[MS2] PbNi2Ru in Fm-3m, cubic: atomic volume = 13.8 Å3/atom
[DFT-PBE] cubic TiPbO3 in Pm-3m, cubic, Pmmm prior to relaxation (remark: doubtful: it includes the strain energy of another functional's geometry): ΔE relative to Pm-3m = -0.04 meV per atom
[DFT-PBEsol] M'-TaYO4, (100)-plane biaxial strain: +2%: calculated min. direct gap = 4.340 eV [experiment: unstrained TaYO4 (C2/c): band gap = 5.0 eV (transmittance)]
[DFT (LDA)] Cr2VTiC2 in P4mm, tetragonal (remark: doubtful: it includes the strain energy of another functional's geometry): formation energy from the elements = -0.49 eV atom⁻¹
[DFT-PBE] Zr2LaNaO6 in P4/mmm, tetragonal: second-order elastic constant C33 = 315.6 GPa, second-order elastic constant C44 = 56.45 GPa, isotropic Poisson ratio (VRH) = 0.293, longitudinal acoustic velocity (polycrystalline average) = 7.059 km/s, transverse elastic wave velocity in the polycrystal = 3.818 km/s, Debye temperature derived from elastic moduli = 524.4 K
[DFT-PBE] Cu4KAs2 in R-3m, rhombohedral, +3% biaxial strain in (0001), no Poisson relaxation: mean NN distance = 2.632 Å, shortest Cu–neighbor distance in the first coordination shell = 2.474 Å, longest Cu bond length in the first coordination shell = 3.126 Å
[PBE+D3(BJ)] Cd2CaAs2 in P-3m1, trigonal: atomic volume = 23.6 Å3/atom [experiment: volume = 23.99 Å³/atom (diffraction)]
[WC] rutile VO2 in P4_2/mnm, tetragonal: net magnetic moment μ = 0.33 μB/atom